DFT results

[PBEsol] LiNbF3 (space group No. 194): cell volume per atom = 17.4 Å^3/atom
[r²SCAN] Zr3WMo2N6 (space group No. 156), at 5 GPa: cell volume per atom = 11.0 Å^3/atom
[optB88-vdW] Hf3TiN4 (space group R-3m), +1% biaxial strain in the (0001) plane: cell volume per atom = 11.4 Å^3/atom
[LDA] CaPbTe2 (space group No. 123), +1.6% biaxial strain in the (001) plane: cell volume per atom = 32.3 Å^3/atom
[PBEsol] Sr4RhSbO8 (space group No. 12), +1.5% uniaxial strain along [010]: cell volume per atom = 14.2 Å^3/atom
[PET-OMat-S (machine-learned potential)] ZrHfGeN (space group No. 160), -3% uniaxial strain along [0001]: cell volume per atom = 15.7 Å^3/atom
[PET-OMat-S (machine-learned potential)] BeLa2Sb2Te (space group P-6m2): cell volume per atom = 39.0 Å^3/atom
[GFN1-xTB (tight binding)] ordered Sn0.5Ge0.25Si0.25 (space group No. 25), +1.5% biaxial strain in the (100) plane: cell volume per atom = 28.0 Å^3/atom
[PBE] HfGeO4 (space group Pmn21): cell volume per atom = 11.2 Å^3/atom [expt.: HfGeO4 (I41/a): volume = 10.34 Å³/atom (diffraction)]
[SevenNet-l3i5 (machine-learned potential)] ordered CuTe0.5Se0.5 (space group No. 187): cell volume per atom = 23.0 Å^3/atom
[PBE] Be2Mn (space group No. 194), +0.8% biaxial strain in the (0001) plane: cell volume per atom = 8.5 Å^3/atom
[LDA] GeBiSbS4 (space group No. 160), +2% biaxial strain in the (0001) plane: cell volume per atom = 22.6 Å^3/atom
[PBEsol] BaCaFe2O6 (space group P4/mmm), spins ferromagnetic: cell volume per atom = 11.1 Å^3/atom
[revPBE+D3] zinc-blende GaN (space group F-43m), +1.6% uniaxial strain along [001]: cell volume per atom = 12.0 Å^3/atom [expt.: unstrained GaN (P63mc): volume = 11.52 Å³/atom (diffraction)]
[PBE] manganese(III) phosphate (space group No. 63), +1% biaxial strain in the (001) plane: cell volume per atom = 11.3 Å^3/atom
[PBE] ordered Hf0.75Zr0.25O2 (space group No. 25): cell volume per atom = 11.3 Å^3/atom